Calculated properties

The (11-20) surface of GeS in R3m (5.6 Å film) was studied in DFT-PBE, where its ionization potential equals 5.0 eV. As measured, GeS (orthorhombic (GeS-type, Pnma)) has an ionisation energy of 5.7 eV (photoemission).
A sheet of MoSeTe in P63mc (2 layers) was studied in rSCAN (remark: doubtful), where its ionization potential equals 4.3 eV.
The (11-20) surface of wurtzite AlSb in P63mc (13.1 Å film) was studied in WC, where its ionization potential equals 4.8 eV. Experiment gives AlSb (phase not stated) an ionisation energy of 5.22 eV (photothreshold).
The (110) surface of InN in F-43m (5.3 Å film) was studied in PBE+D3(BJ), where its ionization potential equals 5.2 eV.
Within HSE06@PBE, the (110) surface of HfSiO4 in I41/amd (9.3 Å film) is found to have an ionization potential of 9.2 eV.
the (100) ScNbSi2 surface in #31 (3.7 Å thick film) was studied in MS2, where its ionization potential equals 4.2 eV.
Within DFT-PBE, the (001) MgSiO3 surface in #62 (9.7 Å thick film) is found to have an ionization potential of 6.7 eV.
Within DFT-PBE, the (100) tetragonal ZrO2 surface (7.2 Å thick film) is found to have an ionization potential of 6.0 eV.
Within DFT (r2SCAN), the (11-20) MgSiN2 surface in #156 (9.3 Å thick film) is found to have an ionization potential of 4.9 eV.
A sheet of SnSSe in P3m1 (2 layers) was studied in PBE+D3(BJ), where its ionization potential equals 6.0 eV.
the (001) ScLuO3 surface in #12 (11.7 Å thick film) was studied in DFT-PBEsol, where its ionization potential equals 6.1 eV.
the (001) ordered Ge0.25Si0.75 surface in #63 (7.8 Å slab, dangling bonds saturated with H) was studied in revTPSS, where its ionization potential equals 4.8 eV.
Within PBE+D3(BJ), the (11-20) Cs2O surface in #166 (4.3 Å thick film) is found to have an ionization potential of 2.1 eV.
The (0001) surface of Sr3CrN3 in P63/m (10.5 Å film) was studied in DFT (r2SCAN) (remark: doubtful), where its ionization potential equals 2.4 eV.
The (010) surface of Al2B2As3Sb in Cm (7.4 Å film) was studied in DFT-PBEsol, where its ionization potential equals 4.9 eV.
A nanosheet of Sb2Se3 was studied in PBE0@PBE, where its ionization potential equals 6.1 eV.
A nanosheet of MoSSe in #8 (1-layer) was studied in HSE06@PBE, where its ionization potential equals 5.7 eV.
Within DFT-PBEsol, a nanosheet of WMoS3Se in #8 (2-layer stack) (remark: doubtful) is found to have an ionization potential of 5.7 eV.
Within HSE06@PBE, the (0001) surface of alpha-Ga2O3 in R-3c (13.4 Å film) is found to have an ionization potential of 8.2 eV.
Within PBE+D3, the (100) surface of AgO4I in I-42m (5.2 Å film) is found to have an ionization potential of 6.7 eV.
Within DFT-PBEsol, the (010) surface of M'-YTaO4 in P2/c (16.6 Å film) is found to have an ionization potential of 7.6 eV.
Within DFT-PBEsol, a (110) film of GaN (about 11 Å thick, with Al for the outermost Ga) is found to have an ionization potential of 5.5 eV.
Within revPBE+D3(BJ), the (001) cubic Na3SbSe4 surface (11.1 Å thick film) is found to have an ionization potential of 5.8 eV.
Within DFT-PBEsol, the (110) anatase-type SnO2 surface (7.1 Å thick film) is found to have an ionization potential of 6.8 eV. Experimentally, SnO2 (rutile, P42/mnm) has an ionisation energy of 8.5 eV.